strontium titanium oxide (P2₁/m) / DFT-r2SCAN / average volume per atom 16 Å3/atom [expt.: SrTiO3 (Pm-3m): volume 11.91 Å³/atom (diffraction)]
rock-salt barium monotelluride, (001)-plane biaxial strain: +1.5% / WC / average volume per atom 43 Å3/atom [expt.: unstrained BaTe (Fm-3m): volume 42.62 Å³/atom (diffraction)]
PdSnSeS₂ (C2/m) / rVV10 / average volume per atom 25 Å3/atom
TiPH (F-43m) / TM / average volume per atom 14 Å3/atom
Fe4Al3 (I4/mmm) / DFT-PBEsol / average volume per atom 12 Å3/atom
rock-salt lead(II) selenide (Fm-3m), (110)-plane biaxial strain: -2.4% / PET-OMAD-S (machine-learned potential) / average volume per atom 28 Å3/atom [expt.: unstrained PbSe (Fm-3m): volume 28.67 Å³/atom (298 K, diffraction)]
V6Mo3MnCr2 (Cmmm), +2.4% uniaxial strain along [010] / DFT-PBEsol / average volume per atom 13 Å3/atom
K₂MnCl₄Br₂ (I4/mmm) / PBEsol+U / average volume per atom 26 Å3/atom
ordered In₀.₈Al₀.₂Sb₀.₆P₀.₄ (Cm) / DFT-PBEsol / average volume per atom 29 Å3/atom
ordered Cs₀.₅Rb₀.₅KAuBi (Pm) / mBEEF / average volume per atom 41 Å3/atom
ordered Ba₀.₅Sr₀.₅O (Pbcm), superlattice period 2 + 2 / PET-OMAD-S (machine-learned potential) / average volume per atom 18 Å3/atom
LiBa₄CuC₂O₁₀ (I-42m), uniaxial [100] strain of -0.75% / PET-OMAD-S+D3(BJ) (machine-learned potential) / average volume per atom 13 Å3/atom
Y₂GeC (R-3m) / DFT-PBEsol / average volume per atom 20 Å3/atom
half-Heusler TiRhSb (F-43m) / DFT-r2SCAN / average volume per atom 19 Å3/atom
ScHfRuFe (F-43m) / DFT-PBEsol / average volume per atom 15 Å3/atom
LuCoIrGe₂ (I-4m2), (001)-plane biaxial strain: -0.75% / DFT-PBEsol / average volume per atom 16 Å3/atom